| crystal | functional | Vickers hardness (empirical estimate) [GPa] | longitudinal speed of sound in a polycrystal [km/s] | transverse speed of sound in a polycrystal [km/s] | elastic Debye temperature [K] | expt. |
|---|---|---|---|---|---|---|
| zinc-blende GaSb | DFT-PBE | 4.409 | 3.986 | 2.364 | 249.7 | Knoop hardness 4.41 GPa, longitudinal speed of sound 4.3 km/s, transverse speed of sound 2.52 km/s, Debye temperature 266 K (referred to 0 K) |